Q: What does hybrid DFT (HSE06) give for KTaBr6 (F-43m, cubic)?
A: The calculated smallest direct gap is 2.73 eV.

Task: estimate the r2SCAN0 result for AlPO4 (Cmcm).
Answer: magnetization M 0.00 Bohr magnetons per atom

Task: estimate the r2SCAN+rVV10 result for Ag2AuCl4 (P-1, triclinic).
Answer: E_form -0.51 eV per atom

Q: What does derived from G₀W₀@HSE06 give for Rb3SbSe2F4 (C2)?
A: The G0W0 correction to the HSE06 band gap is 1.63 eV.

Q: What does DFT (r2SCAN) give for A15 Mo3Al (Pm-3n, cubic)?
A: The shear modulus μ is 130 GPa and the Young's modulus (Y) is 330 GPa.

Task: estimate the DFT (r2SCAN) result for Gd2Pd2Pt5 (C2).
Answer: largest atomic magnetic moment 7.04 μ_B, saturation magnetic polarisation Js 1.02 T, absolute value of the spin polarization at EF 4 % and ferromagnetic stabilization energy relative to the lowest competing magnetic order 3 meV per magnetic atom

Measurements on LiNbO3 (R3c) find a smallest direct gap of 4.12 eV (optical absorption).
Task: estimate the hybrid DFT (HSE06) result for LiNbO3 (Ima2).
Answer: calculated smallest direct gap 3.48 eV

Q: What does DFT (r2SCAN) give for EuIr2P2 (I4/mmm, tetragonal)?
A: The largest atomic magnetic moment is 6.85 μ_B, the saturation magnetic polarisation Js is 0.00 T, the absolute value of the spin polarization at EF is 0.0 % and the ferromagnetic stabilization energy relative to the lowest competing magnetic order is -28 meV per magnetic atom.

As measured, Ga2O3 (C2/m) has a formation enthalpy of -259.9 kcal/mol, or -2.254 eV/atom (298 K).
Task: estimate the DFT (r2SCAN) result for orthorhombic kappa-Ga2O3.
Answer: E_form -2.07 eV per atom

Q: What does DFT (PBE) give for Cs4EuBeTe4 (I222, orthorhombic)?
A: The calculated density is 4.27 g/cm³ and the atomisation energy per atom is 2.82 eV per atom.

Q: What does r2SCAN+D4 give for LiGaTe2 (P-42c, tetragonal)?
A: The calculated density is 4.70 g/cm³ and the energy relative to competing phases is 15 meV atom⁻¹.

Q: What does r2SCAN+U give for CrTcF6 (R-3)?
A: The magnetization M is 0.12 Bohr magnetons per atom.

Q: What does G0W0 with the Bethe-Salpeter equation (from r2SCAN) give for Ca2SnCl6 (R-3, rhombohedral)?
A: The calculated Eg^opt (G0W0+BSE) is 4.81 eV, the G0W0-BSE energy of the first direct exciton is 4.81 eV and the calculated excitonic binding energy entering the optical bandgap is 1.12 eV.

Q: What does DFT (r2SCAN) give for Ni2MnAl (Fm-3m, cubic)?
A: The mean atomic volume is 12.0 Å³ per atom.

Measurements on CaB6 (Pm-3m) find a bulk modulus of 170 GPa (powder, synchrotron XRD in a diamond anvil cell at room temperature).
Task: estimate the DFT (r2SCAN) result for CaB6 (Pm-3m, cubic) (no spin).
Answer: compression modulus 155 GPa

Q: What does r2SCAN+U+rVV10 give for Mn4AsCl5 (P-1)?
A: The largest atomic magnetic moment is 4.42 μ_B, the saturation magnetic polarisation Js is 0.00 T and the ferromagnetic stabilization energy relative to the lowest competing magnetic order is -79 meV per magnetic atom.

Q: What does DFT (PBEsol) give for NaPd2O4 (Pm, monoclinic)?
A: The Debye-averaged speed of sound is 2.48 km s⁻¹, the longitudinal sound velocity along the fastest direction is 6.61 km s⁻¹, the minimum sound velocity over all directions is 1.62 km s⁻¹, the polycrystalline acoustic impedance is 24.2 MRayl and the minimum lattice thermal conductivity at room temperature (Cahill model) is 0.86 W m⁻¹ K⁻¹.

Q: What does DFT (r2SCAN) give for SrIrO3 (R-3c, rhombohedral)?
A: The largest atomic magnetic moment is 0.47 μ_B, the saturation magnetic polarisation Js is 0.19 T, the absolute value of the spin polarization at EF is 91 % and the ferromagnetic stabilization energy relative to the lowest competing magnetic order is 26.9 meV per magnetic atom.

Measurements on PbCl2 (orthorhombic, Pnma) find a band gap of 4.88 eV (298 K).
Task: estimate the hybrid DFT (HSE06) result for PbCl2 (P-62m, hexagonal).
Answer: calculated smallest direct gap 3.78 eV

Task: estimate the DFT (r2SCAN) result for FeAl2O4 (I4_1/amd, tetragonal).
Answer: magnetization M 0.00 Bohr magnetons per atom

Task: estimate the DFT (r2SCAN) result for PrGaAl (P-6m2) (remark: 4f moments left out).
Answer: magnetization M 0.00 Bohr magnetons per atom

Q: What does DFT (r2SCAN) give for YMnC (P4_2/nnm, tetragonal)?
A: The largest atomic magnetic moment is 2.89 μ_B, the saturation magnetic polarisation Js is 0.00 T, the absolute value of the spin polarization at EF is 0.0 % and the ferromagnetic stabilization energy relative to the lowest competing magnetic order is -111 meV per magnetic atom.

Task: estimate the r2SCAN+rVV10 result for LaTeBr (Pmmn).
Answer: calculated band gap Eg 2.24 eV

Q: What does r2SCAN+U give for KFeO2 (Pna2_1, orthorhombic) (gap: own, wavelength: 589, thickness: 500)?
A: The Abbe value is 11.8.